DFT results

HgGa₄P₄Se (R3m) ((0001)-plane biaxial strain: -0.75%) was studied in PBEsol (remark: without LO-TO splitting), where its highest phonon wavenumber at q = 0 (without LO–TO splitting) equals 372 cm⁻¹.

Within PBEsol, Fe₅SiAs (P4/mmm) (remark: without LO-TO splitting) is found to have a highest phonon wavenumber at q = 0 (without LO–TO splitting) of 339 cm⁻¹.

Within CHGNet 0.3.0 (machine-learned potential), Ta₂NiIrPt₂Zn₂ (C222) ((001) biaxial strain, ε_∥ = +1.6%, ε_⊥ = 0) (remark: without LO-TO splitting) is found to have a highest phonon wavenumber at q = 0 (without LO–TO splitting) of 146 cm⁻¹.

LaIrNi intermetallic (Imma) was studied in PBEsol (remark: without LO-TO splitting), where its highest phonon wavenumber at q = 0 (without LO–TO splitting) equals 234 cm⁻¹.

Within PBEsol, Sr₂K₂AsPO₈ (Amm2) (remark: without LO-TO splitting) is found to have a highest phonon wavenumber at q = 0 (without LO–TO splitting) of 1038 cm⁻¹.

Within PBEsol, IrSnTe₄ (iridium tin telluride) (C2/m) (uniaxial strain ∥ [001]: +3%) (remark: without LO-TO splitting) is found to have a highest phonon wavenumber at q = 0 (without LO–TO splitting) of 169 cm⁻¹.

Within r2SCAN, Al₃PAsSb (C222) (remark: without LO-TO splitting) is found to have a highest phonon wavenumber at q = 0 (without LO–TO splitting) of 411 cm⁻¹.

Within PBEsol, MgTe2 (Pnnm) (remark: without LO-TO splitting) is found to have a highest phonon wavenumber at q = 0 (without LO–TO splitting) of 231 cm⁻¹.

Within SevenNet-0+D3(BJ) (machine-learned potential), high-temperature tetragonal NbPO₅ ((100)-plane biaxial strain: +1.6%) (remark: without LO-TO splitting) is found to have a highest phonon wavenumber at q = 0 (without LO–TO splitting) of 1092 cm⁻¹.

Within r2SCAN, Cd4S3Se (R3m) (remark: without LO-TO splitting) is found to have a highest phonon wavenumber at q = 0 (without LO–TO splitting) of 293 cm⁻¹.

In₂AlBAs₄ (Amm2) (under 2 GPa pressure) was studied in r2SCAN (remark: without LO-TO splitting), where its highest phonon wavenumber at q = 0 (without LO–TO splitting) equals 538 cm⁻¹.

Within PBEsol, GeNb₂SiSb₂ (P4̄m2) (remark: without LO-TO splitting) is found to have a highest phonon wavenumber at q = 0 (without LO–TO splitting) of 336 cm⁻¹.

ZnHgSe₂ (zinc mercury selenide) (P3m1) (with the lattice vectors of CdHgSe₂) was studied in SevenNet-l3i5 (machine-learned potential) (remark: without LO-TO splitting), where its highest phonon wavenumber at q = 0 (without LO–TO splitting) equals 167 cm⁻¹.

SnIn₄Te₇ (tin indium telluride) (P3̄m1) was studied in r2SCAN+rVV10 (remark: without LO-TO splitting), where its highest phonon wavenumber at q = 0 (without LO–TO splitting) equals 158 cm⁻¹.

Within r2SCAN, In₂Al₃N₅ (indium aluminum nitride) (R3m) (remark: without LO-TO splitting) is found to have a highest phonon wavenumber at q = 0 (without LO–TO splitting) of 847 cm⁻¹.

Within r2SCAN, MnFe₂CuN (manganese iron copper nitride) (P4/mmm) (remark: without LO-TO splitting) is found to have a highest phonon wavenumber at q = 0 (without LO–TO splitting) of 755 cm⁻¹.

SrYPt₂ intermetallic (Amm2) was studied in PET-MAD-S 1.6 (machine-learned potential) (remark: without LO-TO splitting), where its highest phonon wavenumber at q = 0 (without LO–TO splitting) equals 168 cm⁻¹.

PtB (platinum boride) (P6₃/mmc) was studied in HSEsol (remark: without LO-TO splitting), where its highest phonon wavenumber at q = 0 (without LO–TO splitting) equals 746 cm⁻¹.

α-SrSiO₃ (C2/c) ((100)-plane biaxial strain: +0.8%) was studied in PBEsol (remark: without LO-TO splitting), where its highest phonon wavenumber at q = 0 (without LO–TO splitting) equals 1115 cm⁻¹.

Within HISS, ZrRhCoAl intermetallic (F4̄3m) (remark: not the ground state; without LO-TO splitting) is found to have a highest phonon wavenumber at q = 0 (without LO–TO splitting) of 281 cm⁻¹.

Ga₂Al₃P₄As (Imm2) (under 8 GPa pressure) was studied in LDA (remark: without LO-TO splitting), where its highest phonon wavenumber at q = 0 (without LO–TO splitting) equals 504 cm⁻¹.

Within r2SCAN+D3(BJ), SnS2 (Fd-3m) (+5.4% shear strain between [001] and [110]) (remark: without LO-TO splitting) is found to have a highest phonon wavenumber at q = 0 (without LO–TO splitting) of 334 cm⁻¹. As measured, unstrained SnS2 (P-3m1) has a highest zone-centre phonon of 339 cm⁻¹ (single crystal, room-temperature far-infrared reflectivity).

InVSe₂ (indium vanadium selenide) (P6̄m2) (+2.25% shear deformation between [0001] and [11̄00]) was studied in r2SCAN (remark: without LO-TO splitting), where its highest phonon wavenumber at q = 0 (without LO–TO splitting) equals 378 cm⁻¹.

Within r2SCAN, Ag₂CoSiO₄ (I4̄2m) (remark: without LO-TO splitting) is found to have a highest phonon wavenumber at q = 0 (without LO–TO splitting) of 865 cm⁻¹.